Computed values

Crystal & Symmetry & Case & Method & Remark & Result & observed \\
\hline
WSnS3Se & P3m1 & -1% (0001) biaxial strain & PBE+D3(BJ) & - & energy relative to the unstrained cell 3.024 meV/atom; mean in-plane stress, positive in tension -2.338 GPa & - \\
Ga2NP & P3m1 & - & DFT-r2SCAN & - & volume 15.6 Å³/atom & - \\
AgAu2Co & C2/m & - & revPBE & - & net magnetic moment 0.44 μB/atom & - \\
ordered W0.5Mo0.5O3 & P4/n & under uniaxial strain of +2% in the [100] direction, other dimensions fixed & DFT-PBEsol & - & calculated band gap 0.56 eV & - \\
ordered HgS0.5Se0.5 & P-4m2 & +1% biaxial strain in (001), no Poisson relaxation & PBEsol0 & - & calculated smallest direct gap 0.590 eV & - \\
TiSiC2 & P3m1 & P3m1 order with 38% unlike pairs & HSEsol & doubtful: it includes the strain energy of another functional's geometry & energy relative to the P63mc order -35.78 meV/atom & - \\
GaAlIn2O6 & Cm & - & DFT-PBEsol & - & lattice constant a 12.08 Å; lattice constant b 3.168 Å; lattice constant c 5.977 Å; density 6.176 g/cm³; mean distance to the nearest neighbour 1.927 Å; β of the conventional cell 96.84 ° & - \\
AgEuMg & Pnma & - & PBE+U & - & lattice constant a 7.762 Å; lattice constant b 4.741 Å; lattice constant c 8.934 Å & a = 7.774, b = 4.63, c = 8.988 Å (X-ray diffraction, on the paper's own axes) \\